crystal, space group, system, theory, remark, result, experiment
Sb2SeTe2, -, two-dimensional crystal, PBEsol, doubtful, calculated minimum direct band gap 0.929 eV, -
LuScO3, "P3m1, no. 156", "under uniaxial strain of -3% in the [1-100] direction, other dimensions fixed", PBEsol, -, average nearest-neighbor distance ⟨dNN⟩ 2.112 Å; shortest Sc–neighbor distance in the first coordination shell 2.019 Å; longest Sc bond length in the first coordination shell 2.107 Å, -
ZnGeCl6, -, two-dimensional crystal, HSE06@PBE, -, IP 8.71 eV, -
Pt2Y2SiTe, "R3m, no. 160", -, PBEsol, doubtful, mean density of states in a window of roughly ±0.2 eV centred on EF 0.036 states/eV per atom, -
Pb3Ge2Te5, "R-3m, no. 166", (10-10)-plane biaxial strain: +1%, PBEsol, -, directionally averaged hole effective mass (harmonic mean) 0.102 mₑ; strain energy 1.529 meV per atom; mean biaxial stress (tension positive) 0.853 GPa, -
MoSnSe4, "P-6m2, no. 187", under an applied pressure of 6 GPa, vdW-DF, -, calculated Eg 0.00 eV, -
CdCoCl4, C2/m, -, rev-vdW-DF2, -, calculated Eg 0.37 eV, -
SnCdBr6, -, "two-dimensional crystal, in the ZnSnBr6 lattice", r2SCAN, -, CBM depth below vacuum 5.09 eV, -
Ni3PtGe2Si2, "Pm, no. 6", "ε_[010] = +1%, uniaxial", PBE, -, mean density of states in a window of roughly ±0.4 eV centred on EF 0.302 states/eV per atom, -
AlGaO3, "P21, no. 4", "under uniaxial strain of +1.5% in the [100] direction, other dimensions fixed", HSE06@PBE, -, calculated Eg 5.09 eV, "AlGaO3 (alloy, R-3c): band gap = 6.45 eV (film, XPS energy-loss onset)"
Bi3Sb, "R3m, no. 160", -, B3LYP, -, calculated Eg 0.00 eV, -
VB2, P63/mmc, -, MACE-MPA-0 (machine-learned potential), -, C44 197.6 GPa; Poisson's ratio (Hill) 0.241; longitudinal wave velocity of the polycrystalline aggregate 10.94 km s⁻¹; vt (polycrystal) 6.386 km s⁻¹; elastic Debye temperature θD 1038 K, "VB2 (P6/mmm): Debye temperature = 850 K (calorimetric, low-temperature specific heat)"
TiTaSi2, "Pmc21, no. 26", -, PBEsol, -, ΔEf -0.69 eV atom⁻¹, -
HfSSe, "P3m1, no. 156", (0001)-plane biaxial strain: -0.5%, PBE+D3(BJ), -, calculated minimum direct band gap 1.533 eV, -
hexagonal CdTe, "P63mc, no. 186", -, r2SCAN, without LO-TO splitting, highest optical phonon frequency at Γ 142 cm^-1, CdTe (F-43m): highest zone-centre phonon = 141 cm⁻¹ (Raman scattering)
Sn2Ge2SSe7, "Cm, no. 8", "ε_[001] = +1%, uniaxial", PET-MAD-S 1.6+D3(BJ) (machine-learned potential), -, V/N 24.2 Å³ per atom, -